First-principles data

tetragonal scheelite bismuth vanadate, uniaxial strain ε = +1% along [001] by DFT (PBEsol) -> V/N 13 Å³ per atom; vs expt.: unstrained BiVO4 (Pbcn): volume = 13.51 Å³/atom (diffraction)
InGaAlP3 (P3m1) by DFT (r2SCAN) -> average electron effective mass 0.15 m_0
Mg2Y (P6/mmm) by DFT (PBEsol) -> ρ_0λ averaged over transport directions 13.40 10⁻¹⁶ Ω m², bulk resistivity × MFP, basal plane 16.53 10⁻¹⁶ Ω m², ρλ along the c-axis 9.715 10⁻¹⁶ Ω m², Poisson's ratio from the Hill-averaged bulk and shear moduli 0.251, longitudinal wave velocity of the polycrystalline aggregate 4.937 km/s, transverse elastic wave velocity in the polycrystal 2.848 km/s
Cd2HgZn3O6 (P3m1) by MACE-MPA-0 (machine-learned potential) -> polycrystalline shear modulus in the Voigt-Reuss-Hill approximation 23.76 GPa, Hill-averaged Young's modulus 66.21 GPa, c11 140.2 GPa, c12 75.89 GPa, c13 79.01 GPa, c33 196.9 GPa
RbKZn2P2 (P-3m1) by hybrid DFT (HSE06) -> calculated smallest direct gap 1.635 eV
HfMoGe (Pnma), uniaxial strain ε = +1.5% along [010] by DFT (r2SCAN) -> cell length a 6.933 Å, b 3.584 Å, lattice constant c 8.285 Å, crystallographic density D_x 11.20 g/cm^3, average distance from each atom to its closest neighbor 2.632 Å, min. Hf–1NN distance 2.758 Å
sodium bromide (P4_2/mnm) by DFT (PBEsol) -> formation energy from the elements -1.6 eV atom⁻¹; vs expt.: NaBr (Fm-3m): formation enthalpy = -361 kJ/mol (compiled standard enthalpy)
ZrAuAl (P6_3/mmc), uniaxial strain ε = -3% along [11-20] by DFT (r2SCAN) -> DOS within ~0.2 eV of E_F 0.510 states/eV per atom, strain energy E_s 9.363 meV atom⁻¹, axial stress under uniaxial loading (tensile positive) -5.863 GPa